Ag5IO6 [R-3c] / vdW-DF3-opt2 / volume: 13.7 Å³/atom; vs experiment: volume 13.63 Å³/atom (diffraction)
β-FeSe [P4/nmm] / BEEF-vdW / volume: 22.6 Å³/atom; vs experiment: volume 19.66 Å³/atom (295 K, diffraction)
V2Ba2Te2O11 [P2_1/m] / vdW-DF2 / volume: 17.5 Å³/atom; vs experiment: volume 16.18 Å³/atom (293 K, diffraction)
LiNO3 [R-3c] / r²SCAN+rVV10 / lattice constant a: 4.648 Å / lattice constant c: 14.774 Å; vs experiment: a = 4.692, c = 15.215 Å (single crystal, single-crystal X-ray diffraction)
RuO2 [P4_2/mnm] / rVV10 (remark: the same as without the splitting, since it is a metal in rVV10) / highest phonon at Γ with LO-TO splitting: 678 cm⁻¹
titanite (TiCaSiO5) [C2/c] / HSE06+D3 / bulk modulus: 143 GPa; vs experiment: bulk modulus 131.4 GPa (titanite A2/a, isothermal, high-pressure A2/a phase, fit to data above 3.6 GPa, K' fixed at 4, high-pressure X-ray diffraction)
orthorhombic GaLiSe2 / vdW-DF3-opt2 / volume: 23.4 Å³/atom; vs experiment: volume 22.98 Å³/atom (diffraction)
Be [P6_3/mmc] / PBEsol / isotropic shear modulus: 160 GPa / isotropic Young's modulus: 337 GPa / isotropic Poisson's ratio: 0.0497 / elastic constant C11: 320 GPa / elastic constant C12: 29.1 GPa / elastic constant C13: 9.6 GPa; vs experiment: shear modulus 147 GPa, Young's modulus 289 GPa (293 K), Poisson's ratio 0.08 (I-70-A optical grade), C11 292.3 GPa (hcp, single crystal, 298 K), C12 26.7 GPa (hcp, single crystal), C13 14 GPa (hcp, single crystal)